Computed values

Q: What does GFN1-xTB (tight binding) give for SiGe (space group Imm2) ((001) in-plane biaxial strain of -2%) (remark: without LO-TO splitting)?
A: The ω_max(Γ) is 456 cm^-1.
Experiment gives Si0.5Ge0.5 (diamond-type random alloy, Fd-3m) a highest zone-centre phonon of 490 cm⁻¹ (film, 300 K, Raman scattering).

Task: estimate the PET-OMat-S (machine-learned potential) result for HfZrN2 (space group P-6m2) (remark: without LO-TO splitting).
Answer: ω_max(Γ) 626 cm^-1

Q: What does PBEsol give for wurtzite magnesium selenide (shear strain of +1.8% between the [0001] and [11-20] directions) (remark: without LO-TO splitting)?
A: The ω_max(Γ) is 289 cm^-1.

Q: What does PBEsol give for GaAlN2 (space group R3m) (-1.5% uniaxial deformation along [11-20]) (remark: without LO-TO splitting)?
A: The ω_max(Γ) is 711 cm^-1.